Calculated properties

ordered Sc0.1Al0.9N (space group No. 156); r²SCAN, of the electrons alone, at long wavelengths; double refraction 0.022; refraction index 2.131 [measured: Sc0.1Al0.9N (alloy, P63mc): refractive index 2.16 (film, 136 nm, at 1600 nm, in the basal plane, spectroscopic ellipsometry)]
CaGeN2 (space group No. 29); r²SCAN, of the electrons alone, at long wavelengths; double refraction 0.095; refraction index 2.252
monoclinic ZnWO4; r²SCANh, of the electrons alone, at long wavelengths; double refraction 0.148; refraction index 2.147 [measured: refractive index 2.2]
Zr2TeO6 (space group No. 14); r²SCAN, of the electrons alone, at long wavelengths; double refraction 0.083; refraction index 2.232